Formula; Symmetry; System; Theory; Remark; Result; experiment
AuLi2Mg3; P-3m1; +0.75% biaxial strain in the (10-10) plane; RPBE; -; "electronic density of states near the Fermi level (within about 0.2 eV) 0.350 states/eV per atom; elastic strain energy 0.697 meV atom⁻¹; average in-plane stress (σxx + σyy)/2 (tensile > 0) 0.680 GPa"; -
Ta2AuMg; Pmmm; -; GGA-PBE; -; "electronic density of states near the Fermi level (within about 0.2 eV) 0.929 states/eV per atom; average Fermi velocity 3.338 10⁵ m/s"; -
SnV2CGe2; I-4m2; -; r²SCAN+rVV10; -; electronic density of states near the Fermi level (within about 0.2 eV) 0.605 states/eV per atom; -
Nb4HfC2N3; R3m; at 8 GPa; GGA-PBEsol; -; electronic density of states near the Fermi level (within about 0.2 eV) 0.317 states/eV per atom; -
Mn2Sb; P4/nmm; +2.25% shear strain between [001] and [110]; GGA-PBEsol; not the ground state; "electronic density of states near the Fermi level (within about 0.2 eV) 0.903 states/eV per atom; largest local magnetic moment (spin contribution) 2.913 μB; elastic strain energy 0.441 meV atom⁻¹; shear stress 0.429 GPa"; unstrained Mn2Sb (Cu2Sb type, P4/nmm): ordered moment 2.13 μB (for Mn, site M(I))
ScNiO3; P4mm; on the lattice of ScFeO3; GGA-PBEsol; doubtful; "electronic density of states near the Fermi level (within about 0.2 eV) 0.366 states/eV per atom; spin polarisation near the Fermi level -20.85 %"; -
SnTaS2; P6_3/mmc; -1% biaxial strain in the (0001) plane; GGA-PBEsol; -; "electronic density of states near the Fermi level (within about 0.2 eV) 0.254 states/eV per atom; elastic strain energy 3.342 meV atom⁻¹; average in-plane stress (σxx + σyy)/2 (tensile > 0) -2.417 GPa"; -
HAsTe3; R-3; at 2 GPa; PBE+D3(BJ); -; electronic density of states near the Fermi level (within about 0.2 eV) 0.444 states/eV per atom; -
Al3Ag; P4/mmm; on the lattice of CuAl3; GGA-PBE; -; "electronic density of states near the Fermi level (within about 0.2 eV) 0.313 states/eV per atom; average Fermi velocity 10.72 10⁵ m/s"; -
Tl2SbBi; P-4m2; on the lattice of In2SbBi; GGA-PBE; -; "electronic density of states near the Fermi level (within about 0.2 eV) 0.187 states/eV per atom; average Fermi velocity 5.626 10⁵ m/s"; -
NbVC2; P4/mmm; on the lattice of ZrNbC2; LDA+SOC; -; "electronic density of states near the Fermi level (within about 0.2 eV) 0.669 states/eV per atom; average Fermi velocity 4.113 10⁵ m/s"; -
Au2Mn; I4/mmm; +3% biaxial strain in the (001) plane; GGA-PBEsol; -; "electronic density of states near the Fermi level (within about 0.2 eV) 0.345 states/eV per atom; average Fermi velocity 7.611 10⁵ m/s; spin polarisation near the Fermi level -7.00 %; largest local magnetic moment (spin contribution) 3.739 μB; elastic strain energy 12.57 meV atom⁻¹; average in-plane stress (σxx + σyy)/2 (tensile > 0) 4.451 GPa"; unstrained Au2Mn (I4/mmm): ordered moment 3.5 μB (for Mn)
Au7Cu3; C2; -; PBE+D3(BJ); doubtful: the k-mesh, or the interpolation on it, may be too coarse; electronic density of states near the Fermi level (within about 0.2 eV) 0.319 states/eV per atom; -
RuSnSr2O6; P4/mmm; -; LDA; -; "electronic density of states near the Fermi level (within about 0.2 eV) 0.416 states/eV per atom; largest local magnetic moment (spin contribution) 0.000 μB"; -
SrNbO3; Cmcm; -; GGA-PBEsol; -; "electronic density of states near the Fermi level (within about 0.2 eV) 0.340 states/eV per atom; energy difference ΔE with respect to the Pm-3m phase 125.8 meV atom⁻¹"; -
InN; P-6m2; -; r²SCAN; -; electronic density of states near the Fermi level (within about 0.2 eV) 0.080 states/eV per atom; -